We ran r2SCAN on half-Heusler ScAuSn and found that its volume per atom is 22.5 Å³/atom. Measurements on it find a volume of 22.04 Å³/atom (diffraction).

We ran MS2 on SnSi (F-43m) and found that its calculated direct gap E$_g$,dir is 1.339 eV.

When Al3P2As (P-3m1) (+3% biaxial strain in the (0001) plane) is calculated with GFN1-xTB (tight binding), the volume per atom is 17.5 Å³/atom.

We ran GFN1-xTB (tight binding) on SiGe (P1) (at 5 GPa) and found that its volume per atom is 19.8 Å³/atom.

We ran PBE on InAlPAs (P3m1) and found that its volume per atom is 24.9 Å³/atom.

When SnGe$_2$O$_6$ (C2) is calculated with TPSS (remark: without LO-TO splitting), the highest Γ-point phonon frequency is 860 cm-1.

When Zn$_6$SSe$_5$ (R3) is calculated with PBEsol, the calculated E$_g$ is 1.39 eV.

We ran PBEsol on CdN4 (C2/m) and found that its mass density is 5.164 g cm⁻³, its mean nearest-neighbour (NN) spacing is 1.527 Å, its lattice parameter a is 6.446 Å, its lattice constant b is 3.876 Å, its lattice parameter c is 4.424 Å and its ∠(a, c) of the conventional cell is 101.5 degrees.

When tetragonal hafnia (+1% uniaxial strain along [001]) is calculated with PBEsol (remark: without LO-TO splitting), the highest Γ-point phonon frequency is 667 cm-1. Experiment gives unstrained HfO2 (P21/c) a highest zone-centre phonon of 773 cm⁻¹ (Raman scattering).

When ZnNi$_2$O$_4$ (zinc nickel oxide) (Fd$\bar{3}$m) (-1% biaxial strain in the (111) plane) is calculated with CHGNet 0.3.0 (machine-learned potential), the strain-induced change in total energy is 0.481 meV per atom and the half-trace of the in-plane stress tensor (compression negative) is -1.571 GPa.

We ran GFN1-xTB (tight binding) on Ga4PAs3 (I-42m) (-3% biaxial strain in the (001) plane) and found that its volume per atom is 22.8 Å³/atom.

When diamond-cubic germanium (Fd$\bar{3}$m) is calculated with LDA, the VRH shear modulus G is 55.02 GPa, the E$_{Hill}$ is 131.8 GPa, the single-crystal elastic constant C11 is 127.7 GPa, the single-crystal elastic constant C12 is 45.14 GPa and the single-crystal elastic constant C44 is 66.68 GPa. Experimentally, Ge (Fd-3m) has a shear modulus of 54.8 GPa, a Young's modulus of 131.6 GPa (isotropic aggregate from single-crystal elastic constants), a C11 of 128.9 GPa (single crystal, 300 K), a C12 of 48.3 GPa (single crystal, 298 K) and a C44 of 67 GPa (single crystal, 293 K, ultrasonic).